DFT results

When Mo at the Zn position (Mo(Zn)) in wurtzite zinc monoxide (P6₃mc) (charge state +3, 1 unpaired electron, free-carrier scattering neglected, directionally averaged) is calculated with r2SCAN + T-matrix and Boltzmann transport (remark: this method missed its lab check on dopants that give free carriers; the defect's scattering is probably a little low; leaves out scattering by the defect's spin or reorientation), the lattice heat conductivity for 1 × 10¹⁷ defects per cubic centimetre at 300 K is 47.9 W/m·K, the lattice component of the thermal conductivity at 300 K with 1 × 10¹⁸ defects per cm³ is 46.8 W/m·K, the lattice thermal conductivity at 300 K for a defect concentration of 1 × 10¹⁹ cm⁻³ is 40.1 W/m·K, the phononic thermal conductivity at 300 K with 1 × 10²⁰ defects per cubic centimeter is 22.2 W/m·K and the κph (T = 300 K, n_def = 1 × 10²¹ cm⁻³) is 7.58 W/m·K.
We ran rev-vdW-DF2 on the reaction Ta(N(CH3)2)5(NH3)* → Ta(N(CH3)2)5* + NH3* on N-terminated ε-TaN(10-11) and found that its ΔZPE‡ (forward) is 0.04 eV.
We ran B2GP-PLYP-D3(BJ)//ωB97X-D3(BJ) on the gas-phase dissociative ionization e⁻ + Y(NH2)(NMe2)2 → Y(NH2)(NMe2) + NMe2⁺ (rearranged) + 2 e⁻ (remark: not checked against measurements) and found that its minimum energy thermochemically required for the reaction at 0 K is 9.34 eV.
When the rearranged configuration of C initially on the Al site in Al-Re compound Al₆Re (Cmcm) (starting from the Al site at Wyckoff position 8e) is calculated with GGA-PBEsol (remark: not checked against measurements; a host atom left its site as it relaxed), the relative formation energy of C (most stable site = 0) under extreme Al-rich conditions, at which a native defect forms at no energy cost is 2.31 eV, the relative formation energy of C (most stable site = 0) under extreme Re-rich conditions, at which a native defect forms at no energy cost is 1.09 eV and the ΔEf relative to the most stable C site (midpoint chemical potentials) is 1.31 eV.
We ran HISS on the Ta–H complex (Ta(Hf)–Hᵢ) in m-hafnium(IV) oxide (overall spin moment 1 μB when the defect charge is +1, 0 μB when it is 0, metastable arrangement when it is +1) (remark: one charge is never the lowest (negative U); a lower electronic state was found; one vibration describes it poorly; the host also self-traps holes; such barriers missed their lab check, and real ones can be far lower) and found that its classical barrier for hole capture at charge state 0 (configuration-coordinate diagram) is 0.49 eV and its nonradiative hole capture barrier in the Marcus approximation, charge state 0 before capture is 0.04 eV.
When a silicon dangling bond back-bonded to three oxygen atoms near the interface of SiO₂ with Si(001) (3.1 Å into the amorphous SiO2 from interface 1, total charge 0, reaction: Si• + HF → Si-F + H) is calculated with r2SCAN+rVV10 + transition-state theory with a kT/h prefactor (remark: one path at one site in one model; not checked against measurements), the lg(kf/s⁻¹), ZPE-corrected, at 125 °C is 4.1 and the lg(kf/s⁻¹), ZPE-corrected, at 400 °C is 8.0.
Measurements on CaAu2 (Imma) find a = 4.6, b = 7.085, c = 8.055 Å (diffraction, on the paper's own axes). When the Ca-Au compound CaAu₂ (Imma) is calculated with RPBE, the lattice constant a is 4.7234 Å, the lattice parameter b is 7.2894 Å and the c lattice constant is 8.359 Å.
When the reaction H* + H* → H2(g) (recombinative desorption) at two top atoms that face each other across a trough (Si-H and Ge-H) on Si(110) surface with H termination (1.25 nm² surface cell) is calculated with rev-vdW-DF2//r2SCAN+rVV10 (remark: r2SCAN+rVV10 missed its lab check on barriers), the activation barrier is 2.00 eV and the reverse reaction barrier relative to the adsorbed product state is 0.11 eV.
We ran PBEsol on r2SCAN+rVV10 geometries on an anatase-type TiO₂–ZrO₂ superlattice with (001) stacking (alternating 2 and 1 cation layers, stress-free, space group C2/c, axes of the ideal anatase cell with a ≤ b) (remark: not checked against measurements) and found that its average Born effective charge of Ti along the a axis is 6.12 e, its bb component of the Born effective charge tensor averaged over Ti sites is 6.12 e, its average dynamical effective charge of titanium in the c direction is 5.25 e, its average Born effective charge of Zr along the a axis is 5.35 e, its bb component of the Born effective charge tensor averaged over Zr sites is 5.35 e and its average dynamical effective charge of zirconium in the c direction is 5.64 e.
We ran harmonic transition-state theory on optB88-vdW//rev-vdW-DF2 on the reaction Ru(EtCp)2* → Ru(cyclo[C(CH2CH3)CCHCHCH])(EtCp)* + H* on Ru(10-15) precovered with 11.8 H per nm² (1.69 nm² cell) (remark: the same calculation in rev-vdW-DF2 missed its lab check on clean surfaces' barriers; an adsorbate's ring lies on the surface, and has nearly left its metal; an adsorbed state may be short-lived; may be too fast, as any rise to the separated fragments isn't counted) and found that its log10 kf(200 °C) in s⁻¹ is 3.3, its log10 kf(300 °C) in s⁻¹ is 5.1 and its log10 kf(400 °C) in s⁻¹ is 6.4.
We ran r²SCAN on an In atom (bonded to 5 O; 3.12 Å from the defect) at interstitial H (charge +1; as a hydroxyl; nearest metals Zn at 2.3 Å, Zn at 2.3 Å, Zn at 2.6 Å, In at 2.6 Å and In at 2.8 Å) in indium zinc oxide (amorphous, 1 In per 1 Zn) (remark: such values missed their lab check, which had only other elements; a learned potential made the glass) and found that its ¹¹⁵In C_Q is 284 MHz and its EFG asymmetry parameter η is 0.43.
We ran PBEsol on r2SCAN geometries on Ag substituting for Ru in amorphous Ru₅₀Ti₅₀ (averaged over sites) (remark: not checked against measurements; a learned potential made the glass; only 2 sites gave a value; sites were chosen for an easy hop of the host's atom) and found that its migration barrier into a neighboring Ru vacancy is 0.36 eV.
When a C atom (bonded to 3 H and N; one of 4 alike) of intact adsorbed Hf(NEtMe)4 on bare Ir(111) (coverage 0.63 per nm²) is calculated with RPBE ΔSCF on r2SCAN+rVV10 geometries (remark: its lab check passed, but had no case like this), the BE(C 1s) relative to the Fermi edge with single-line experimental calibration is 284.55 eV.
When HF₂⁻-induced cleavage of the Si-C bond of SiF₃-CH₂F in water (cluster model of an as-deposited or plasma-treated low-k film) (3 extra explicit H2O, [etchant] = 1 M, associative pathway) is calculated with ωB97M-V/SMD//B3LYP-D4 (remark: this method missed its lab check), the ΔG‡ at 25 °C (maximum rise in G from the reactants or any prior minimum) is 95.4 kJ/mol, the log10(k_Eyring/s⁻¹) per bond at 25 °C with 1 mol/L etchant is -3.9 and the log_10 of the per-bond second-order Eyring rate constant (M⁻¹ s⁻¹) at 25 °C in the dilute limit is 1.2.
We ran r2SCAN ΔSCF on r2SCAN+rVV10 geometries on a C atom (bonded to 3 H and C; one of 2 alike) of intact adsorbed iPrOH on pristine Rh(111) (surface coverage 1.01 nm⁻²) (remark: not checked against measurements) and found that its core-level C 1s binding-energy shift (relative to C bonded to 3 H and C in gaseous iPrOH, a mean over 2 such atoms, after adding the adsorbate-free surface's work function) is -0.95 eV, its initial-state part of the C 1s shift (relative to C bonded to 3 H and C in gaseous iPrOH, a mean over 2 such atoms, after adding the adsorbate-free surface's work function) is 1.21 eV and its final-state (screening) part of the C 1s shift (relative to C bonded to 3 H and C in gaseous iPrOH, a mean over 2 such atoms, after adding the adsorbate-free surface's work function) is -2.16 eV.
We ran HSE on interstitial H near the orthorhombic HfO₂(100)/amorphous SiO₂ interface (4.0 Å into orthorhombic HfO₂ from interface 2, bonded to 1 O in charge state +1 and to 3 Hf in charge state -2) (remark: one site in one model) and found that its total spin magnetisation in charge state -1 is 0.00 μB, its d(H–Hf), shortest bond of the H atom, q = -1 is 1.937 Å and its partial charge of the hydrogen atom from intrinsic atomic orbitals, charge state -1 is -0.23 e.
We ran r2SCAN+rVV10 on an N atom (in H3N2; bonded to 2 H and N, and to Ti of the surface; accepting an H bond from O) of the adsorbed product of the step OH* + N2H4 → NHNH2* + H2O on hydroxylated anatase TiO₂(001) at a terminal OH coverage of 4.7 nm⁻² (surface coverage 0.78 nm⁻²) (remark: the real surface's full reconstruction is left out; the product may have lower forms) and found that its smallest bond length d(N–H) is 1.01 Å, its d_max(N–H) is 1.02 Å, its N–N bond length is 1.41 Å, its length of the N-Ti bond to the substrate is 2.14 Å, its r(H···A) as hydrogen-bond acceptor from O–H is 2.39 Å and its vertical offset Δz from the highest non-H atom of the pre-adsorption surface is 0.5 Å.
We ran HSE06-D3//r2SCAN+rVV10 on acetic acid adsorbed on GaN(0001), with three Cl for every four top Ga atoms (coverage 0.95 per nm², intact) (remark: not checked against measurements; the slab has an unscreened polarization field; a bond of the surface opens) and found that its adsorption energy E_ads (negative = exothermic) is -0.80 eV.
We ran rev-vdW-DF2 on SnSSe stacked AbC AcB on a SnSe₂ layer, its Se side down and S side up (Se-Sn-S) (stacking notation starts at the bottom, capitals mark anions, common in-plane lattice imposed on the layers) (remark: not checked against measurements) and found that its ΔV (top vacuum − bottom vacuum) is -310.0 mV, its in-plane rigid-layer mode frequency is 19.2 cm-1 and its LB mode frequency (rigid-layer approximation) is 28.6 cm-1.
When an O atom (in C4H10AlO; bonded to C and Al; accepting 2 H bonds from O) of the adsorbed product of the step O-H* + AlMe2(OiPr) → O-AlMe(OiPr)* + CH4 on amorphous SiO2 with 4.1 OH per nm² (coverage 0.69 per nm²) is calculated with r2SCAN ΔSCF on r2SCAN+rVV10 geometries (remark: not checked against measurements; one small patch, and a learned potential made the glass; the surface is metastable, as it has a lower form; the product may have lower forms), the O 1s CLS vs. the central O of C–O–Al in gaseous Me2AlOiPr is 0.26 eV, the initial-state part of the O 1s shift (relative to O bonded to C and Al in gaseous AlMe2(OiPr)) is 1.02 eV and the final-state (screening) part of the O 1s shift (relative to O bonded to C and Al in gaseous AlMe2(OiPr)) is -0.76 eV.
When the intermediate in the aqueous cleavage of the Ti-O bond of Ti(OH)3-OTi(OH)3 (a cluster model of TiO2) by NH2OH (by its O) (3 further explicit waters, etchant at 1 mol/L, a path on which the metal first binds the new group; at this point: with the bond whole and a new group other than water on the metal) is calculated with B3LYP-D4/C-PCM, the internuclear distance of the scissile Ti–O bond to the leaving group is 1.785 Å.
We ran r2SCAN ΔSCF on a Ga atom (neighbours O at 1.82, 1.95, 2.05 and 2.18 Å; H at 1.54 Å; nearest metal Ga at 2.74 Å; 1.54 Å from the defect) at an O vacancy holding one H (charge -1; as H on metal; the missing O was bonded to 1 In and 2 Ga; nearest metals Ga at 1.5 Å, In at 1.6 Å, Ga at 2.3 Å, Ga at 3.3 Å and In at 3.4 Å) in indium gallium oxide (amorphous, 1 In per 2 Ga) (remark: not checked against measurements; a learned potential made the glass; metals trap two of the electrons, and in HSE06 such forms are almost never as stable as charge +1; without the cell's charged background, about 0.2 eV higher per unit of positive charge) and found that its Ga 2p core-level binding energy shift relative to the Ga average in the defect-free film is 0.09 eV.
We ran GGA-PBEsol on monolayer SiGeS₂ in the SnS structure, Si and S on top, Ge and S at the bottom (undisplaced configuration, polar-phase lattice constants) (remark: not checked against measurements; the gap closes away from the polar form, so it's sensitive to the k-mesh) and found that its E − E_polar is 634.35 meV per 4-atom cell.
When P on Si's site next to interstitial N in 4H-SiC (P63mc) (4H polytype, charge +1, C1 symmetry, local vibrational mode: the 2nd highest of 4, mainly a stretch of C-P) is calculated with r²SCAN, the harmonic vibrational wavenumber is 1028 cm-1 and the harmonic LVM frequency ω with ¹³C instead of ¹²C at one C neighbor 1.36 Å from the defect N atom is 997 cm-1.